## AsNS$_{2}$F$_{6}$ (C2/m, #12), at a pressure of 0.5 GPa
HSE06+D3(BJ) results
calculated bandgap energy: 3.4 eV

## MgZnCd5Te7 (Cm)
MS1 results
calculated bandgap energy: 1.2 eV

## 2H-InAs
LDA (VWN) results
calculated bandgap energy: 0.0 eV
experiment: InAs (wurtzite, P63mc): band gap 0.48 eV (nanostructure, 10 K, polarized photocurrent spectroscopy)

## NaKTa$_{2}$S$_{4}$ (P$\bar{3}$m1, #164)
GGA-PBEsol results
calculated bandgap energy: 0.7 eV